Computed values

At the rMS-RPBEl level, TiV2C2 (C2/m) shows a calculated VBM–CBM gap of 0.00 eV.

According to HSE06 hybrid DFT, hcp elemental iron (under +1.5% shear between [0001] and [1-100]) has a calculated VBM–CBM gap of 0.00 eV. In experiments on unstrained Fe (Im-3m), the band gap is 0 eV (a metal, no gap).

According to r2SCAN+rVV10, MoZn (P21/m) has a calculated VBM–CBM gap of 0.00 eV.

At the HSE06 hybrid DFT level, Ni2CuAl (Fm-3m) shows a calculated VBM–CBM gap of 0.00 eV.